| Formula | Symmetry | System | Method | Remark | Result | measured |
|---|---|---|---|---|---|---|
| H12CuPbN2O6 | P-1 | - | r2SCAN meta-GGA | - | largest single-site spin moment (m_max) 0.654 Bohr magnetons | - |
| InAl3O6 | R3 | +1.2% biaxial strain in the (0001) plane | MACE-MPA-0 (machine-learned potential) | - | E_strained − E_unstrained 4.102 meV per atom; mean in-plane stress σ∥ (positive = tensile) 5.468 GPa | - |
| intermetallic MnFe | Pm-3m | -3% uniaxial strain along [111] | MEAM (force field) | - | E_strained − E_unstrained 9.643 meV per atom; axial stress under uniaxial loading (tensile positive) -8.853 GPa | - |
| zirconium tungsten selenide (ZrWSe4) | P4/mmm | - | PET-OMat-S (machine-learned potential) | - | min. optical phonon freq. at Γ (imag. as negative) 48.34 cm^-1 | - |
| hafnium niobium sulfide (HfNbS4) | - | 2D sheet, +1% biaxial strain in its plane | DFT-LDA | - | electronic density of states near the Fermi level (within about 0.2 eV) 0.394 states/eV per atom; E_strained − E_unstrained 2.244 meV per atom; average in-plane stress (tensile positive) 1.065 N/m | - |
| antimony(III) sulfide (Sb2S3) | - | 2D sheet | DFT-LDA | doubtful: the k-points may have missed a band edge, or a crossing of bands | directional harmonic mean hole mass ⟨1/mh*⟩⁻¹ 1.931 mₑ | - |
| GaBN2 | P-4m2 | - | GW (G₀W₀@PBEsol) | - | calculated electronic band gap 4.37 eV | - |
| gallium aluminum nitride (Ga6AlN7) | C2/m | - | SevenNet-l3i5 (machine-learned potential) | - | bulk modulus 217 GPa | - |
| tantalum molybdenum oxide (Ta3MoO6) | R3 | -0.5% uniaxial strain along [0001] | GGA-PBEsol | - | electronic density of states near the Fermi level (within about 0.2 eV) 0.537 states/eV per atom; E_strained − E_unstrained 0.337 meV per atom; axial stress under uniaxial loading (tensile positive) -1.660 GPa | - |
| Cu3F2Br4 | I4/mmm | - | DFT-LDA | doubtful | min. optical phonon freq. at Γ (imag. as negative) 59.58 cm^-1 | - |
| gadolinium cobalt germanide (GdCo2Ge2) | I4/mmm | - | GGA-PBE | - | mass density 8.667 g/cm3; mean NN distance 2.492 angstrom; unit-cell edge length a 3.978 angstrom; length of lattice vector c 10.18 angstrom; avg. NN distance at the Co site (4 neighbors) 2.339 angstrom | a = 3.99, c = 10.1 Å (ThCr2Si2-type tetragonal, 300 K, powder x-ray diffraction) |
| molybdenum vanadium nitride (MoVN2) | P4/mmm | - | AM05 | doubtful: it includes the strain energy of another functional's geometry | E_f -0.79 eV atom⁻¹ | - |
| intermetallic RhPt2Pd2Au3 | P2/m | -3% biaxial strain in the (001) plane, other dimensions held | PET-OMat-S (machine-learned potential) | - | E_strained − E_unstrained 40.38 meV per atom; mean in-plane stress σ∥ (positive = tensile) -14.79 GPa | - |
| Cd4HgS2Te3 | Cm | -1% biaxial strain in the (100) plane | GGA-PBE | - | unit-cell edge length a 14.94 angstrom; unit cell dimension b 4.458 angstrom; length of lattice vector c 10.89 angstrom; mass density 5.752 g/cm3; mean NN distance 2.654 angstrom; minimum distance from Hg to its nearest neighbors 2.657 angstrom | - |
| bismuth antimonide (BiSb) | R3m | +4.5% uniaxial strain along [0001], other dimensions held | MACE-MPA-0 (machine-learned potential) | doubtful: it relaxed to a cell whose proportions differ from the given one's by over 8%; without LO-TO splitting | highest phonon wavenumber at q = 0 (without LO–TO splitting) 139 cm^-1 | - |
| intermetallic NaAgSn | P63/mmc | - | GGA-PBE | - | mass density 6.019 g/cm3; mean NN distance 2.986 angstrom; unit-cell edge length a 4.974 angstrom; length of lattice vector c 6.426 angstrom; avg. NN distance at the Ag site (3 neighbors) 2.872 angstrom | - |
| Ca2SrP2O8 | R-3m | +2.4% uniaxial strain along [0001] | r2SCAN meta-GGA | - | unit-cell edge length a 5.251 angstrom; length of lattice vector c 19.51 angstrom; mass density 3.825 g/cm3; mean NN distance 1.750 angstrom; minimum distance from O to its nearest neighbors 1.538 angstrom; maximum first-shell bond length around oxygen 1.542 angstrom | - |
| IrAgCu4 | Pm | - | DFT-LDA | doubtful: it includes the strain energy of another functional's geometry | E_f 0.12 eV atom⁻¹ | - |
| GeSiO4 | Cmmm | -1.2% uniaxial strain along [100] | HSE03 | - | calculated min. direct gap 4.471 eV | - |
| TiSiC2 | P63mc | +1.5% biaxial strain in the (0001) plane | GGA-PBEsol | - | εzz (z normal to the (0001) plane) -0.849 % | - |
| cesium lead tin bromide (Cs2PbSnBr6) | P4/mmm | P4/mmm order with 33% unlike pairs | r2SCAN+D3(BJ) | doubtful: it includes the strain energy of another functional's geometry | total-energy difference E − E(ordered Fm-3m) 0.391 meV per atom | - |
| GeSi2O6 | C2 | +2.4% uniaxial strain along [100], other dimensions held | rigid-ion Morse (force field) | - | E_strained − E_unstrained 1.781 meV per atom; axial stress under uniaxial loading (tensile positive) 1.798 GPa | - |
| tantalum titanium tin selenide (TaTi2SnSe8) | P2/m | - | r2SCAN+D3(BJ) | - | average volume per atom 23.5 Å3/atom | - |
| CuPt-type InGaAs2 | - | -0.5% biaxial strain in the (0001) plane | GGA-PBEsol | - | min. optical phonon freq. at Γ (imag. as negative) 46.80 cm^-1 | - |
| Cs2Zn3N2O | P6/mmm | - | DFT-LDA | without LO-TO splitting | highest phonon wavenumber at q = 0 (without LO–TO splitting) 919 cm^-1 | - |
| scandium gallium aluminum oxide (ScGa2AlO6) | P-6m2 | - | GGA-PBE | - | directional harmonic mean hole mass ⟨1/mh*⟩⁻¹ 0.703 mₑ | - |
| ThTe2I2 | - | 2D sheet | HSE06 hybrid DFT | - | CBM depth below vacuum 3.75 eV | - |
| Ti4Mo2BN | P-3m1 | - | LAK | - | electronic density of states near the Fermi level (within about 0.2 eV) 1.048 states/eV per atom | - |
| Sn2SeTe | - | 2D sheet | MS2 | - | directional harmonic mean hole mass ⟨1/mh*⟩⁻¹ 0.089 mₑ | - |
| W3ReS4Se4 | P3m1 | - | rev-vdW-DF2 | - | average volume per atom 19.4 Å3/atom | - |
| calcium sulphide (CaS) | Fm-3m | on the lattice of CaSe | GGA-PBEsol | - | static dielectric constant ε0 15.9 | unstrained CaS (Fm-3m): static permittivity = 9.3 |
| magnesium cadmium mercury telluride (MgCd2HgTe4) | Cm | +1.2% uniaxial strain along [001] | r2SCAN+rVV10 | - | calculated min. direct gap 1.124 eV | - |